Simulation summary

Crystal & Space group & System & Method & Result & experiment \\
\hline
monoclinic Li7MnTa8O24 & C2/m & - & HSE & calculated direct gap E_g^dir 0.68 eV & - \\
trigonal Bi7Ru16TaO48 & P-31m & - & HSE & calculated band gap 0.82 eV & - \\
monoclinic AuGeI5 & C2/c & - & r2SCAN+rVV10 & G 4 GPa; Young's modulus E 11 GPa & - \\
BaV6O11 & Cmcm & (110) surface & r2SCAN+U & adsorption energy of atomic hydrogen on a surface anion -0.48 eV & - \\
Cu2HgSiTe2Se2 & C2 & - & r2SCAN+rVV10 & crystal density 6.44 g/cc; E_hull (compound itself excluded from the hull) 31 meV/atom; cohesive energy per atom 3.25 eV/atom & - \\
triclinic Ag18Bi5RuSe18 & P1 & - & r2SCAN+rVV10 & G 12 GPa; Young's modulus E 33 GPa & - \\
zeta-Mn2N & - & - & r²SCAN & bulk modulus 111 GPa & - \\
triclinic Ba17Cr12SnS36 & P1 & (2-10)-oriented surface & r²SCAN & surface energy σ 0.58 J/m^2 & - \\
tetragonal Mo5Si3 & - & - & r²SCAN & G 132 GPa; Young's modulus E 337 GPa & shear modulus = 126 GPa (single crystal, average of single-crystal elastic constants), Young's modulus = 323 GPa (single crystal, average of single-crystal elastic constants) \\
rhombohedral SrGa2O(BO3)2 & R-3c & - & r²SCAN & cell volume per atom 14.7 A^3/atom & SrGa2O(BO3)2 (Cmcm): volume = 11.67 Å³/atom (diffraction) \\
tetragonal Ba3Ta2O7 & I4/mmm & - & r²SCAN & relative area of the {001} form in the equilibrium morphology 47 % & - \\
cubic SrTa2O6 & Pm-3 & - & HSE & calculated direct gap E_g^dir 3.58 eV; calculated E_g^SOC 3.46 eV & SrTa2O6 (Pnma): band gap = 4.4 eV (powder, diffuse-reflection absorption spectroscopy); SrTa2O6 (orthorhombic, Pnma): band gap = 4.4 eV \\